- PbYCuS3 (Pnma): DFT-r2SCAN volume 21.8 Å3/atom
- LiTa3O8 (Cmmm): DFT-HSE06 volume 11.4 Å3/atom [observed: LiTa3O8 (C2/c): volume 11.41 Å³/atom (diffraction)]